First-principles data

| Crystal | Space group | System | Functional | Remark | Volume [Å³ per atom] | experiment |
|---|---|---|---|---|---|---|
| BaMn2As2 | I4/mmm | -1% biaxial strain in the (001) plane | CHGNet 0.3.0 (machine-learned potential) | - | 21 | - |
| rhombohedral Ge4 Hf1 N8 Si1 | R3m | -0.8% biaxial strain in the (10-10) plane | SevenNet-0 (machine-learned potential) | - | 10 | - |
| Cu2SnO4 | Fd-3m | - | DFT-PBEsol | - | 11 | - |
| WMo6C7 | P-6m2 | at 2 GPa | DFT-PBEsol | - | 10 | - |
| monoclinic ordered In0.75Ga0.25N | Pm | +0.75% biaxial strain in the (001) plane | CHGNet 0.3.0+D3(BJ) (machine-learned potential) | - | 15 | - |
| tetragonal ordered In0.25Ga0.25Sc0.5N | P-42m | - | DFT-r2SCAN | - | 14 | - |
| Cd2AsPTe6 | P31m | - | PBE+D3(BJ) | - | 30 | - |
| orthorhombic ordered Hf0.5Ti1.5VN3 | Pmm2 | - | DFT-PBEsol | - | 9 | - |
| rhombohedral ordered LiCl0.5I0.5 | R-3m | - | MACE-MPA-0 (machine-learned potential) | - | 23 | - |
| orthorhombic sodium ferrate(VI) | Cmcm | -1.6% biaxial strain in the (001) plane | DFT-PBE | - | 14 | - |
| orthorhombic aluminum oxide Al3O4 | Imma | at 1.5 GPa | DFT-PBE | - | 10 | - |
| Hg2SeTe | R3m | - | DFT-r2SCAN | - | 33 | - |
| tetragonal Ba1 S1 Sb2 Ti2 | P4/mmm | +0.8% uniaxial strain along [001] | PET-OMat-S (machine-learned potential) | - | 25 | - |
| tetragonal cadmium diarsenide | I4_122 | - | DFT-r2SCAN | - | 25 | - |
| rhombohedral ordered Hf0.5Zr0.25Ti0.25O2 | R3m | at 2 GPa | DFT-PBE | - | 11 | - |
| β1-Cu3Al | Fm-3m | - | PET-OMat-S (machine-learned potential) | - | 12 | - |
| hexagonal octalithium silicate | P6_3cm | - | rigid-ion Morse (force field) | - | 9 | volume 9.03 Å³/atom (diffraction) |
| Ti2Ru3RhAl2 | P4/mmm | -1% biaxial strain in the (001) plane | DFT-PBEsol | - | 14 | - |
| orthorhombic Ga3 P1 Sb2 | F222 | - | DFT (LDA) | - | 25 | - |
| In7N2P3As2 | Imm2 | - | PW91 | - | 24 | - |
| trigonal rubidium silver oxide RbAg3O2 | P-3m1 | - | revPBE | - | 28 | - |
| CsRbOs4O12 | I-4m2 | - | DFT-r2SCAN | - | 14 | - |
| hexagonal ordered InSe0.5S0.5 | P-6m2 | P-6m2 order with 33% unlike pairs | PBE+D3(BJ) | - | 28 | - |
| trigonal ordered W0.75Mo0.25S0.75Se1.25 | P3m1 | -1% uniaxial strain along [11-20] | PBE+D3(BJ) | - | 19 | - |
| GaAlAs2 | F-43m | - | MACE-MPA-0 (machine-learned potential) | - | 24 | - |
| cubic W-Pt-Al compound W6PtAl | Pm-3 | +1% biaxial strain in the (001) plane | DFT-PBE | - | 16 | - |
| BaZrS2 | R-3m | +2.25% uniaxial strain along [1-100] | DFT-PBE | - | 24 | - |
| orthorhombic Fe-Co compound Fe3Co | Cmmm | +0.75% uniaxial strain along [001] | DFT (LDA) | - | 10 | - |
| orthorhombic lanthanum zirconium titanium oxide La2ZrTiO7 | Cmc2_1 | - | MACE-MPA-0 (machine-learned potential) | - | 14 | - |
| tetragonal ordered PbZr0.5Ti0.5O3 | I4/m | - | r²SCAN+rVV10 | - | 13 | - |
| HfWO4 | Pmn21 | +1.2% biaxial strain in the (001) plane | PET-OMat-S (machine-learned potential) | doubtful: it relaxed to a cell whose proportions differ from the given one's by over 8% | 13 | - |
| orthorhombic ordered CdS0.5Se0.5 | Amm2 | - | rVV10 | - | 24 | - |